ordered In$_{0.5}$Ga$_{0.5}$N (R3m), +0.5% [0001] uniaxial strain; GFN1-xTB (tight binding); volume: 15 Å³ per atom
palladium (Pd) (Fm-3m), under an applied pressure of 4 GPa; MEAM (force field); volume: 14 Å³ per atom [expt.: Pd (Fm-3m) at ambient pressure: volume = 14.71 Å³/atom (diffraction)]
Cu3Au-type Pt$_{3}$In; vdW-DF-C09; volume: 16 Å³ per atom [expt.: volume = 15.86 Å³/atom (diffraction)]
hexagonal lanthanum oxide, ε$_{biax}$ = -2.4% in the (0001) plane; PET-OMat-S (machine-learned potential); volume: 16 Å³ per atom [expt.: unstrained La2O3 (Ia-3): volume = 18.62 Å³/atom (diffraction)]
wurtzite silver iodide, under an applied pressure of 1 GPa; GGA-PBE; volume: 35 Å³ per atom [expt.: AgI (P63mc) at ambient pressure: volume = 34.03 Å³/atom (diffraction)]
C54 TiSi2 (Fddd), +0.75% uniaxial strain along [010]; GGA-PBE; volume: 14 Å³ per atom [expt.: unstrained TiSi2 (Fddd): volume = 14.14 Å³/atom (diffraction)]
B1 scandium phosphide, under an applied pressure of 4 GPa; MACE-MPA-0 (machine-learned potential); volume: 18 Å³ per atom [expt.: ScP (Fm-3m) at ambient pressure: volume = 18.74 Å³/atom (diffraction)]
rutile-type iridium oxide; GGA-PBEsol; volume: 11 Å³ per atom [expt.: volume = 10.68 Å³/atom (diffraction)]